First-principles data

| Crystal | Symmetry | Case | Method | Remark | Result | lab value |
|---|---|---|---|---|---|---|
| hexagonal AsLiS2Tm2 | P6_3/mmc | - | r2SCAN | 4f moments left out | net magnetization 0.0 μB per atom | - |
| orthorhombic RhSSb | Pmn2$_1$, No. 31 | - | r2SCAN+rVV10 | - | formation energy per atom -0.7 eV atom⁻¹ | - |
| SrPbSnF6 | Cmcm | element: F, temperature: 800, vacancies: 0 | PET-MAD corrected by r2SCAN+rVV10, by classical dynamics | - | log₁₀ D*_F (800 K, perfect crystal, MD with DFT-corrected potential, value or upper limit) -4.86 cm²/s; base-10 logarithm of the partial ionic conductivity of fluorine at 800 K with no defects introduced (value or upper bound) 0.43 log₁₀ of S/cm; Arrhenius activation energy of fluorine diffusivity in the pristine bulk crystal from MD simulations using a DFT-corrected machine-learning potential 0.26 eV | - |
| cubic AsCa$_6$InO$_2$ (1 1 0) surface | Fm$\bar{3}$m, No. 225 | - | r2SCAN | - | E$_{surf}$ 0.8 J/m^2 | - |
| ZnTe (zinc telluride) | - | - | HSE06+D3 | - | calculated E$_{gap}$ 2.4 eV | band gap = 2.26 eV (cubic, 300 K) |
| HgZr2AsTe2 | P-3m1 | - | r2SCAN | - | net magnetization 0.0 μB per atom | - |
| tetragonal Cl$_3$Na$_5$O$_2$Rb$_2$ | I4/mmm, No. 139 | - | r2SCAN | - | net magnetization 0.0 μB per atom | - |
| orthorhombic BrNZn$_2$ | Pna2$_1$, No. 33 | - | r2SCAN+rVV10 | - | atomic volume 18 A^3/atom | - |
| CrB-type calcium monosilicide | Cmcm, No. 63 | - | r2SCAN+rVV10 | - | atomic volume 24 A^3/atom | volume = 24.22 Å³/atom (diffraction) |
| monoclinic CsHN$_2$Si | C2/c, No. 15 | - | r2SCAN+rVV10 | - | formation energy per atom -0.8 eV atom⁻¹ | - |
| tetragonal PtReRh$_2$ | P4mm, No. 99 | - | r2SCAN | the magnetic order is undecided | largest site-resolved magnetic moment 0.43 μB; volume magnetization μ$_{0M}$ 0.11 T; spin polarization ratio at the Fermi energy (absolute value) 15 %; magnetic energy difference ΔE = E$_{other}$ − E$_{FM}$ (lowest-energy other order) 1 meV per magnetic atom | - |
| cubic GaN with 30% cubic AlN, doped with 10^16 cm⁻³ Mg, grown at 800 °C with anion share 1 and 10^0 bar of hydrogen | - | - | VASP (PBEsol with hybrid band edges) | hydrogen from H2 or its compound with the anion, whichever gives it the lower chemical potential | acceptor ionisation energy 0.222 eV | - |
| cubic LiSe (1 0 0) surface | Fm$\bar{3}$m, No. 225 | - | PBE | - | work function φ 5.7 eV | - |
| rhombohedral CuOSeY | R$\bar{3}$m, No. 166 | - | r2SCAN+rVV10 | - | formation energy per atom -2.2 eV atom⁻¹ | - |
| cubic La$_2$Ti$_2$O$_7$ (lanthanum dititanate) | Fd$\bar{3}$m, No. 227 | - | LDA | - | formation energy per atom -3.6 eV atom⁻¹ | - |
| KAgBr2 | P3m1 | - | r2SCAN+rVV10 | - | atomic volume 32 A^3/atom | - |
| orthorhombic GaIrMg | Pnma, No. 62 | - | PBEsol | - | mass per unit volume 9.74 g cm⁻³; density of states at the Fermi level 0.39 per eV per atom | - |
| threefold-coordinated F in 3 nm HfO$_2$ on 1.45 nm SiO$_2$ with a −0.14 V dipole | - | - | HSE06 trap levels in a Markov noise model with charge-sheet steps | - | log₁₀ of the random telegraph noise (RTN) in µV 2.25 | - |
| tetragonal Ga$_2$Th (1 0 5) surface | I4$_1$/amd, No. 141 | - | r2SCAN+rVV10 | - | work function φ 4.1 eV | - |
| tetragonal BaHF (barium hydride fluoride) | P4$_2$/mmc, No. 131 | - | HSE06 | - | calculated minimum vertical gap between the valence and conduction bands 4.09 eV | - |
| rhombohedral F$_{12}$HgSb$_2$ | R$\bar{3}$, No. 148 | - | HSE06 | - | calculated minimum vertical gap between the valence and conduction bands 5.29 eV | - |
| orthorhombic Rh$_2$SiTl | Pmmn, No. 59 | - | r2SCAN | - | mass per unit volume 10.72 g cm⁻³; formation energy ΔE$_{cp}$ relative to the most competing phases 55 meV per atom; cohesive energy per atom 4.91 eV atom⁻¹; density of states at the Fermi level 0.32 per eV per atom | - |
| tetragonal B$_2$CNi$_2$Th | I4/mmm, No. 139 | - | r2SCAN | - | atomic volume 11 A^3/atom | - |
| monoclinic Cl$_2$Ga$_2$O$_4$Sn | C2/m, No. 12 | - | HSE06 | - | calculated E$_{gap}$ 2.3 eV | - |